Simulation summary

Within DFT-PBEsol, rhombohedral MgPb₃S₃Se (space group R3m, #160) is found to have a V/N of 24.3 A^3/atom.
Within SevenNet-l3i5 (machine-learned potential), tetragonal Ga₄Ni₂Y (space group I4/mmm, #139) is found to have a V/N of 15.5 A^3/atom.
monoclinic Br₂CdO₂PbSr (space group Cm, #8) was studied in vdW-DF-C09, where its V/N equals 22.3 A^3/atom.
orthorhombic BaGe₄Pd₂Si₂Sr (space group Amm2, #38) was studied in SevenNet-0 (machine-learned potential), where its V/N equals 20.9 A^3/atom.
FrNa2AsSe4 (space group I-42m) was studied in DFT (r2SCAN), where its V/N equals 33.1 A^3/atom.
Within MACE-MPA-0 (machine-learned potential), rhombohedral InO₆SnSrY (space group R3, #146) is found to have a V/N of 14.7 A^3/atom.
trigonal CoCuGe₂Hf₂ (space group P3m1, #156) was studied in MACE-MPA-0 (machine-learned potential), where its V/N equals 16.0 A^3/atom.
L10 MnPd (space group P4/mmm, #123) (+0.5% (001) biaxial strain) was studied in DFT (r2SCAN), where its V/N equals 14.9 A^3/atom. Experiment gives unstrained MnPd (P4/mmm) a volume of 14.84 Å³/atom (diffraction).
Within PET-OMAD-S (machine-learned potential), trigonal HgMgTe₂ (space group P3m1, #156) is found to have a V/N of 34.0 A^3/atom.
Within PBEsol+D3(BJ), tetragonal Ag₂AlSbSe₄ (space group I4̄, #82) is found to have a V/N of 26.4 A^3/atom.
orthorhombic GeO₄Zn₂ (space group Cmmm, #65) was studied in OFR2, where its V/N equals 10.4 A^3/atom. In experiments on GeO4Zn2 (R-3), the volume is 13.41 Å³/atom (diffraction).
BaPdO3 (space group Pm-3m) was studied in DFT (r2SCAN), where its V/N equals 13.3 A^3/atom.